First-principles data

crystal & space group & case & theory & atomic volume [Å^3/atom] & expt. \\
\hline
Sc3As2S & Immm & -1% biaxial strain in the (100) plane & MS0 & 19.5 & - \\
ordered Li$_{2}$Sn$_{0.5}$Si$_{0.5}$S$_{3}$ & Cm & - & HISS & 20.7 & - \\
ZrSe3 & P21/m & -2% uniaxial strain along [010] & optPBE-vdW & 24.9 & unstrained ZrSe3 (P21/m): volume 23.89 Å³/atom (diffraction) \\
BiSnCu & P6$_{3}$mc & at 4 GPa & DFT (PBEsol) & 22.5 & - \\